crystal & symmetry & method & volume [Å³/atom] & expt. \\
\hline
TiO₂ & No. 154 & Buckingham (force field) & 21 & TiO2 (P42/mnm): volume 10.41 Å³/atom (diffraction) \\
A15 Nb₃Si & No. 223 & DFT-LDA & 16 & Nb3Si (Pm-3m): volume 18.79 Å³/atom (diffraction) \\